1. CdZnTe2 (space group #115): PBEsol volume 31 Å³/atom
2. CoFeMn (space group #42): PBE volume 11 Å³/atom
3. BiCs6Sb (space group #123): PET-OMAD-S+D3(BJ) (machine-learned potential) volume 43 Å³/atom
4. PtRh (space group #166): PBEsol volume 14 Å³/atom
5. RbCsH2 (space group #166): MACE-MPA-0 (machine-learned potential) volume 29 Å³/atom
6. AlIn2BO6 (space group #155): MACE-MPA-0 (machine-learned potential) volume 12 Å³/atom
7. Al2GaInAsSb3 (space group #6): PET-OMAD-S (machine-learned potential) volume 29 Å³/atom
8. GaAl3As4 (space group #215): PBEsol volume 23 Å³/atom
9. SnZnCdO4 (space group #74): PBEsol volume 13 Å³/atom
10. InBiSnTe4 (space group #160): LDA volume 31 Å³/atom
11. Rb2ZrF6 (rubidium hexafluorozirconate) (space group #164): r²SCAN volume 17 Å³/atom; vs experimental value: volume 17.60 Å³/atom (diffraction)
12. AgAuTe (space group Cmcm): PBEsol volume 25 Å³/atom
13. φ-AgIn2 (space group I4/mcm): PBE volume 23 Å³/atom; vs experimental value: volume 22.17 Å³/atom (diffraction)
14. HfZrO4 (hafnium zirconate) (space group #50): SevenNet-0 (machine-learned potential) volume 12 Å³/atom
15. VTi2N3 (space group #139): r²SCAN volume 9 Å³/atom
16. 4H-Cu (space group P63/mmc): CHGNet 0.3.0 (machine-learned potential) volume 12 Å³/atom; vs experimental value: Cu (Fm-3m): volume 11.81 Å³/atom (diffraction)
17. HfZr2GeO8 (space group P2/m): PBEsol volume 12 Å³/atom
18. Al7BN8 (space group P3m1): MACE-MPA-0 (machine-learned potential) volume 10 Å³/atom
19. AlGa2In2P5 (space group #160): PET-OMat-S+D3(BJ) (machine-learned potential) volume 22 Å³/atom
20. γ''-iron mononitride: LDA volume 9 Å³/atom; vs experimental value: volume 9.99 Å³/atom (diffraction)
21. Ti2TaNbV2N6 (space group C2): r²SCAN volume 10 Å³/atom
22. hexagonal tantalum heminitride (space group #162): PBE volume 13 Å³/atom
23. Hf2ZrTi2N5 (space group Imm2): PBEsol volume 11 Å³/atom
24. GaAlMn6C2 (space group #225): PBE volume 11 Å³/atom